Calculated properties

Crystal	Symmetry	Method	Result	lab value
AsS2Sb2	#12	HSE06 hybrid DFT	calculated minimum direct band gap 0.88 eV	-
KNbS2	#194	HSE06 hybrid DFT	calculated minimum direct band gap 1.65 eV	-
defect chalcopyrite mercury indium selenide	-	HSE06 hybrid DFT	calculated minimum direct band gap 1.45 eV	band gap 1.45 eV
elpasolite Cs2LiLaBr6	Fm-3m	HSE06 hybrid DFT	calculated minimum direct band gap 5.32 eV	-
Cs2ZrI6	Fm-3m	HSE06 hybrid DFT	calculated minimum direct band gap 2.64 eV	-
Cs3H5Na2	#139	HSE06 hybrid DFT	calculated minimum direct band gap 3.71 eV	-
F2OPb2	#137	HSE06 hybrid DFT	calculated minimum direct band gap 4.09 eV	-
F7GeLu	#19	HSE06 hybrid DFT	calculated minimum direct band gap 8.27 eV	-
As2BeCs4	#166	HSE06 hybrid DFT	calculated minimum direct band gap 1.78 eV	-
AcTe2Tl	#160	HSE06 hybrid DFT	calculated minimum direct band gap 2.50 eV	-
BiNaO2	#166	r2SCAN meta-GGA	calculated minimum direct band gap 1.94 eV	-
SnTe5Tl2	#140	HSE06 hybrid DFT	calculated minimum direct band gap 0.32 eV	-
Cl2LiRb	#122	HSE06 hybrid DFT	calculated minimum direct band gap 6.29 eV	-
alpha-cesium molybdate	#62	HSE06 hybrid DFT	calculated minimum direct band gap 6.18 eV	-
low-cristobalite gallium phosphate	-	HSE06 hybrid DFT	calculated minimum direct band gap 6.65 eV	GaPO4 (P3121): band gap 7.1 eV
Bi2K2O12Ta2W	#41	HSE06 hybrid DFT	calculated minimum direct band gap 1.94 eV	-
CaCl2	P42/nmc	HSE06 hybrid DFT	calculated minimum direct band gap 6.32 eV	CaCl2 (Pnnm): band gap 10.5 eV (single crystal, XPS and quantum yield)
zirconium dichloride	#194	HSE06 hybrid DFT	calculated minimum direct band gap 2.06 eV	-
layered LiRhO2	R-3m	r2SCAN meta-GGA	calculated minimum direct band gap 1.86 eV	-
RbSb2Te4Tl	#166	HSE06 hybrid DFT	calculated minimum direct band gap 0.82 eV; density 6.08 g/cm³	-
CsHfIO6	#74	HSE06 hybrid DFT	calculated minimum direct band gap 2.79 eV	-
CCsF2O3Sb	#4	r2SCAN meta-GGA	calculated minimum direct band gap 4.73 eV	-
MgB2O4	R-3	HSE06 hybrid DFT	calculated minimum direct band gap 7.98 eV	-
HfNaO3Rb	#63	HSE06 hybrid DFT	calculated minimum direct band gap 5.32 eV	-